Calculated properties

When Mg3W4Se8Br6 in P312 is calculated with HSE06, the calculated minimum direct band gap is 2.03 eV.
We ran r²SCAN+rVV10 on O2 Si1 in I4/m (remark: without LO-TO splitting) and found that its highest optical phonon frequency at Γ is 1247 cm-1. Experiment gives O2 Si1 (P42/mnm) a highest zone-centre phonon of 966.2 cm⁻¹ (Raman).